Computed values

Calculations on SeICl (R-3) with RPBE+D3 yield a hole mass (harmonic mean over directions) of 0.927 m_e.
With SCAN, we obtain for Hf2CSn MAX phase (P63/mmc) a density of states within about 0.2 eV of the Fermi level of 0.349 states/eV per atom.
Calculations on AlBN2 (P-6m2) with rev-vdW-DF2 yield a formation energy of -0.55 eV per atom.
With PBE+U, we obtain for Pb2FeSi2O7 (P-421m) a magnetic moment of 0.00 μB per atom.
Calculations on In3Ga3NAs5 (Pm) (under uniaxial strain of +1.6% in the [001] direction, other dimensions fixed) with PBEsol yield a mean distance to the nearest neighbour of 2.343 Å, a shortest distance from N to its first shell of neighbours of 1.970 Å and a longest distance from N to its first shell of neighbours of 2.314 Å.
With MACE-MPA-0 (machine-learned potential), we obtain for Ba2ZrTiO6 (P4/mmm) (-2% uniaxial deformation along [110]) an energy relative to the unstrained cell of 4.283 meV/atom and a uniaxial stress, positive in tension of -4.833 GPa.
With PBEsol, we obtain for hafnium(IV) carbide (P63mc) a lowest optical phonon at the zone centre (negative if imaginary) of 72.51 cm⁻¹.
With MACE-MPA-0 (machine-learned potential), we obtain for Zn3SSe2 (I-4m2) (-3% uniaxial strain along [001]) a volume of 22.4 Å³ per atom.
Calculations on MgIn3 (P4/mmm) (relaxed from Cmmm) with PBE yield an elastic Debye temperature of 149.3 K.
With optB86b-vdW, we obtain for SnGeSi2O8 (Cmm2) a hole mass (harmonic mean over directions) of 1.395 m_e.
Calculations on ScYAl2O6 (P-3m1) with PBEsol yield a hole mass (harmonic mean over directions) of 1.145 m_e.
Calculations on La2Co3 (Cmce) with PBE yield a volume of 19.2 Å³ per atom. In the lab, La2Co3 (Cmce) shows a volume of 19.59 Å³/atom (diffraction).